* YCo4Si (space group No. 65): r2SCAN largest local moment 1.85 Bohr magnetons, volume magnetization μ0M 0.00 T, magnitude of the spin polarization at the Fermi level 0.00 %, energy of the lowest non-ferromagnetic order relative to the ferromagnetic state -6 meV per magnetic atom; vs experiment: YCo4Si (alloy, P6/mmm): saturation moment per atom = 0.4491 μB (5 K, SQUID saturation magnetisation); YCo4Si (hexagonal CaCu5-type, P6/mmm): ordered moment = 0.56 μB (for Co, 5 K, powder neutron diffraction)
* Ba2BiNbO6(311) surface (space group No. 225): r2SCAN E_surf 0.75 J m-2
* GdFe5Al4 (space group No. 47), double counting: fixed, bands: r2scan, kelvin: 600: r2SCAN+DMFT at 600 K with a fixed double counting relative DMFT spectral weight of the magnetic ions at the poorer gap edge (taken as 0 for no gap or a gap set by a wide band) 0.00 %
* La6Cr6O17 (space group No. 5): r2SCAN+U volume per atom 12.2 Å3/atom
* GdBrCl (space group No. 186): r2SCAN+rVV10 fit to orders, Monte Carlo T_ord (fit to magnetic orders) 325 K
* YCoSi2 (space group No. 166): r2SCAN modulus of rigidity 68 GPa, Young's modulus 175 GPa
* Ga3O4 (space group No. 12): r2SCAN D_calc 5.68 g/cm3, E_compound − E_competing phases 35 meV atom⁻¹, cohesive energy 4.80 eV per atom
* VCr3Mn (space group No. 65): r2SCAN volume per atom 13.1 Å3/atom
* NiNb2N4 (space group Pbam): r2SCAN volume per atom 9.8 Å3/atom
* HfSe2 (space group R-3m), no spin: r2SCAN+rVV10 computed electronic band gap 0.68 eV; vs experiment: HfSe2 (P-3m1): band gap = 1.1 eV
* ferroferric oxide (Fe3O4) (space group No. 11): r2SCAN+U bulk elastic modulus 171 GPa; vs experiment: Fe3O4 (cubic inverse spinel, Fd-3m): bulk modulus = 184 GPa (300 K, X-ray diffraction in diamond anvil cell)
* ScRh3O6 (space group No. 148): r2SCAN formation energy per atom -1.59 eV per atom